Simulation summary

HSE06 with spin-orbit coupling where it matters, at 300 K gives Mg8CdMo15O32 in Cm (carriers: electrons) (remark: without spin-orbit coupling) a m*_DOS,e (HSE06) of 5.58 mₑ.
r2SCAN predicts that Zn3TiGe2O9 in P-3 has an electronic dielectric permittivity εel (r2SCAN meta-GGA) of 4.56.
r2SCAN+rVV10 predicts that KHTe2O6F2 in P1 has a ΔHf of -1.50 eV per atom.
r2SCAN+rVV10 gives Zn in R-3m a mean atomic volume of 14.2 Å³/atom. In the lab, Zn (P63/mmc) shows a volume of 15.21 Å³/atom (diffraction).
r2SCAN+rVV10 predicts that Li2SrS2 in P-3m1 has a density of 2.72 g/cm³, an energy relative to competing phases of 20 meV/atom and a cohesive energy of 4.15 eV per atom.
r2SCAN gives YFe3Co2 in P6/mmm a bulk modulus B of 137 GPa.
r2SCAN+rVV10 predicts that Bi2OS2 in P4/nmm has a calculated E_gap of 1.08 eV. Experiment gives it a band gap of 0.99 eV (tetragonal layered, CeOBiS2 type, powder, diffuse reflectance).
r2SCAN gives Sm2CdPdO6 in P21/c a density of 7.95 g/cm³ and an energy relative to competing phases of 9 meV/atom.
r2SCAN gives VFe3Co4 in Im-3m a density of 8.13 g/cm³, an energy relative to competing phases of 69 meV/atom, a cohesive energy of 4.83 eV per atom and a DOS(EF) of 0.50 per eV per atom.
r2SCAN predicts that the (112) surface plane of CaBe2Ge2-type PrNi2As2 (no spin) has a surface energy of 1.02 J/m2.
r2SCAN gives a C_i center in Mg4Rh3Pt9 in Pm-3m a binding energy of a single interstitial C atom of 0.97 eV, a lattice volume expansion due to a single carbon interstitial of 6.9 Å³ and a change in total magnetic moment of the cell on adding one C atom of 0.00 μ_B.
r2SCAN gives HfMnAs in Pnma a net magnetization of 0.00 Bohr magnetons per atom.
r2SCAN gives TbNiB in P4/nmm a ΔHf of -0.46 eV per atom.
r2SCAN+rVV10 gives ScHf3C3 in P2/m a density of 10.23 g/cm³, an energy relative to competing phases of 49 meV/atom, a cohesive energy of 7.69 eV per atom and a DOS(EF) of 0.28 per eV per atom.
RPBE gives the (001) surface of ZrSiAs in P4/nmm (slab: large) a DFT-RPBE NH3 adsorption energy of -0.26 eV.
r2SCAN predicts that NaBa4SiS4 in I-4 has an elastic shear modulus of 20 GPa and a Young's modulus E of 50 GPa.
r2SCAN predicts that IrPd6Pt18Cu7 in R32 has a net magnetization of 0.00 Bohr magnetons per atom.
r2SCAN predicts that the (001) surface plane of Ni3Al2Ge in P4/mmm has a r2SCAN energy change on adsorption of H2O without dissociation of -0.14 eV.
r2SCAN+rVV10 gives Sc7In3S12 in Cm a density of 3.48 g/cm³, an energy relative to competing phases of 36 meV/atom and a cohesive energy of 5.20 eV per atom.
r2SCAN predicts that Mg3Co4ZnGe3Sb in P4/nmm has a density of 6.28 g/cm³, an energy relative to competing phases of 66 meV/atom, a cohesive energy of 3.46 eV per atom and a DOS(EF) of 0.45 per eV per atom.
r2SCAN gives Ba2CuRuO6 in P63/mmc a net magnetization of 0.00 Bohr magnetons per atom.
r2SCAN+rVV10 predicts that AlGe2AsO8 in C2/c has a net magnetization of 0.00 Bohr magnetons per atom.
HSE06 gives V2S3 in P21/m a calculated Eg^dir of 1.24 eV.
r2SCAN gives Zn2SnGe2O8 in C2/c an elastic shear modulus of 62 GPa and a Young's modulus E of 163 GPa.
r2SCAN predicts that the (11-22) surface of SrAlSi in P-6m2 has a work function of 3.51 eV.
r2SCAN predicts that Ra2ZrTaO6 in P63/mmc has a calculated Eg^dir of 0.84 eV.
r2SCAN gives ordered CuW0.5Mo0.5O4 in P1 a net magnetization of 0.00 Bohr magnetons per atom.
r2SCAN gives TaCu7P4 in P-43m a mean atomic volume of 14.2 Å³/atom.
r2SCAN gives the (010) surface of YInAl2O6 in Pmc21 a surface energy of 1.59 J/m2.
r2SCAN predicts that Gd7Rh17 in P-43m has a ΔHf of -0.63 eV per atom.
r2SCAN predicts that MgAl2O4 in R-3m has an elastic shear modulus of 64 GPa and a Young's modulus E of 157 GPa. Measurements on MgAl2O4 (spinel, Fd-3m) find a shear modulus of 108.5 GPa (298 K, isotropic average) and a Young's modulus of 238 GPa (ceramic, 298 K).
PBEsol gives Ba4SrGe3 in I4/mcm a net magnetization of 0.00 Bohr magnetons per atom.